Simulation summary

## tetragonal Ca2CuFeO3S [P4/nmm], (100) surface plane, 7.5 Å thick film
GGA-PBEsol results
mean distance to the nearest neighbour: 2.074 Å
distance between the film's outermost nuclei: 6.351 Å
shortest distance between two atoms: 1.840 Å

## rhombohedral CaThI6 [R-3], neutral Ca_Th defect, supercell size: 32 atoms, reference: pure elements
GGA-PBEsol results
defect formation energy: 2.96 eV

## cubic LiSr2RuO6 [Fm-3m], neutral Vac_Sr defect, 40-atom simulation cell
r²SCAN results
density of states within about 0.4 eV of the Fermi level: 0.395 states/eV per atom

## triclinic Ge3Si11C2 [P1], B_C defect (next to 4 Si), 1 out of 4
GGA-PBEsol results
density of states within about 0.4 eV of the Fermi level: 0.115 states/eV per atom

## trigonal LiRuF6 [P312], neutral He_i defect, supercell size: 24 atoms, reference: pure elements
PET-OMat-S (machine-learned potential) results
defect formation energy: 0.46 eV

## Ca6Mg5Al [Immm]
GGA-PBEsol results
elastic Debye temperature: 321.7 K

## hexagonal Sc3Ru2IrAl3 [P-62m]
SOGGA results
density of states within about 0.4 eV of the Fermi level: 0.647 states/eV per atom

## SrZnSb2 [Pnma], (001) surface, 11.0 Å film
r²SCAN results
mean distance to the nearest neighbour: 2.934 Å
distance between the film's outermost nuclei: 9.278 Å
shortest distance between two atoms: 2.588 Å

## In3Al2P5 [C2], (100) surface, 18.1 Å film
r²SCAN results
electron affinity: 4.09 eV

## orthorhombic YGe [Pnma], (100) surface plane, 15.8 Å thick film
HSE06 results
work function: 2.30 eV

## tetragonal HfNiAl5 [P4/mmm]
r²SCAN results
density of states within about 0.4 eV of the Fermi level: 0.347 states/eV per atom

## CsRhSe2 [P-3m1], (11-20) surface, 9.7 Å film
GGA-PBEsol results
electron affinity: 2.84 eV

## Cu3BiS4 [I-42m], neutral Bi vacancy, 32-atom cell
GGA-PBEsol results
density of states within about 0.4 eV of the Fermi level: 0.684 states/eV per atom

## TaRu5Si4, (101) film, about 9 Å thick (on the ordered crystal's own axes), with Mo for the outermost Ru
GGA-PBEsol results
density of states within about 0.2 eV of the Fermi level: 0.548 states/eV per atom

## Sc6Ag5Sn, (001) film, about 7 Å thick ({110} on the underlying cubic axes), with Cd for the outermost Ag
v2-sregTM results
work function: 4.10 eV

## trigonal Li3LaAs2 [P-3m1], (10-10) surface plane, 7.5 Å thick film
r²SCAN+D3(BJ) results
electron affinity: 3.03 eV

## hexagonal Ca3Mg3In2Ga [P-62m]
PET-OMat-S (machine-learned potential) results
shear modulus (Hill average): 18.10 GPa
Young's modulus (Hill average): 46.42 GPa
elastic constant C11: 60.91 GPa
elastic constant C12: 20.75 GPa
elastic constant C13: 31.55 GPa
elastic constant C33: 36.67 GPa

## tetragonal TlCdF2Cl [P4mm], neutral H_i defect, supercell size: 30 atoms, reference: pure elements
r²SCAN+rVV10 results
defect formation energy: 2.01 eV

## 2H-MoTe2 [P63/mmc], Ti substituting for Mo, 1 in 8
HSE06 results
theoretical widest gap near the Fermi level: 0.655 eV
theoretical gap between filled and empty levels: 0.305 eV
measured: undoped MoTe2 (2H hexagonal, P63/mmc): band gap = 0.83 eV

## hexagonal Co2Pd [P-62m]
r²SCAN results
net moment: 1.39 μB per atom

## tetragonal HfZr2Cu [P4/mmm], (110) surface plane, 4.4 Å thick film
GGA-PBEsol results
work function: 3.94 eV

## Ti2V3Si4 [P21/c], (010) surface, 12.8 Å film
r²SCAN results
mean distance to the nearest neighbour: 2.435 Å
distance between the film's outermost nuclei: 11.75 Å
shortest distance between two atoms: 2.339 Å

## trigonal NbW2S3Se3 [P3m1], neutral Vac_Se defect (site 1 of 3), supercell size: 36 atoms, reference: pure elements
r²SCAN+rVV10 results
defect formation energy: 2.13 eV

## tetragonal Sc2FeAl4Ge2 [I4/mmm]
GGA-PBEsol results
volume: 16.7 Å³ per atom